Simulation summary

GGA-PBEsol gives Mg4CuGaO6 [P2/m] a volume of 9.6 Å³ per atom.
PET-OMAD-S (machine-learned potential) predicts that ScGa3O6 [Cm] (biaxial ε∥ = +3%, (001) plane) has an energy relative to the unstrained cell of 11.47 meV/atom and a mean in-plane stress, positive in tension of 5.651 GPa.
GGA-PBEsol predicts that a sheet of HfZrSeSTe2 has a mean in-plane Young's modulus of the sheet of 54.11 N/m.
Stillinger-Weber (force field) predicts that Zn2Cd2SeTe3 [R3m] (-3.6% biaxial strain in the (0001) plane, other dimensions held) has an energy relative to the unstrained cell of 28.77 meV/atom and a mean in-plane stress, positive in tension of -4.713 GPa.
GFN1-xTB (tight binding) predicts that a sheet of W2MoS6 (-0.5% biaxial strain in its plane) (remark: doubtful) has a hole mass (harmonic mean over directions) of 0.779 m_e.
DFT-LDA predicts that bcc Ta has a volume of 17.3 Å³ per atom. In the lab, Ta (Im-3m) shows a volume of 18.06 Å³/atom (diffraction).
GGA-PBE predicts that CuIn4 [I4/mmm] has an elastic constant C33 of 46.41 GPa and an elastic constant C44 of 0.43 GPa.
GGA-PBEsol gives ZrSiTe [P4/nmm] a volume of 20.8 Å³ per atom. In experiments on it, the volume is 21.58 Å³/atom (diffraction).